We ran B3LYP on wurtzite gallium mononitride and found that its calculated band-gap energy is 3.6 eV. Experiment gives it a band gap of 3.4 eV (hexagonal).

We ran WC on Sn2Si3Ge5 in R3m (+4.5% shear strain between [010] and [001]) and found that its calculated band-gap energy is 0.0 eV.

We ran HSE06@PBE on Hg3AsSe4I in P63mc, hexagonal ([1-100], [11-20] shear strain component = +1.12%) and found that its calculated band-gap energy is 1.9 eV. Measurements on Hg3AsSe4I (P63mc) find an optical gap of 2.13 eV (taken as an indirect gap, at an unstated temperature, from a Tauc plot of absorption, on a single crystal).

When FeCo2Pt2 in I4/mmm, tetragonal is calculated with TPSS, the calculated band-gap energy is 0.0 eV.

We ran RPBE on P2MoO8 in Pnnm, orthorhombic and found that its calculated band-gap energy is 1.0 eV.

When PtSiCSn in P3m1 (+1.5% biaxial strain in the (0001) plane, other dimensions held) is calculated with r²SCAN+rVV10, the calculated band-gap energy is 0.0 eV.

We ran PBE on ZrTa2N3 in C2/m, monoclinic (under uniaxial strain of -0.75% in the [001] direction) and found that its calculated band-gap energy is 0.0 eV.

We ran HSE06@PBE on In5AlP6 in P-4m2, tetragonal (under uniaxial strain of +2.4% in the [001] direction) and found that its calculated band-gap energy is 1.3 eV.